Simulation summary

When SrZrO3 (space group Cmcm) (pressurized to 2.5 GPa) is calculated with PBEsol, the cell volume per atom is 13.5 Å3/atom. When SrZrO3 (Pnma) at ambient pressure is measured, the volume is 13.79 Å³/atom (diffraction).
When Cu5Ag4 (space group I4/m) is calculated with PBEsol, the cell volume per atom is 13.9 Å3/atom.
We ran r2SCAN+D3(BJ)-ATM on TiTa2NbS8 (space group P2/m) and found that its cell volume per atom is 19.5 Å3/atom.
We ran r²SCAN on Sr2Au4AgSn3 (space group P-4m2) (-1% (001) biaxial strain) and found that its cell volume per atom is 24.4 Å3/atom.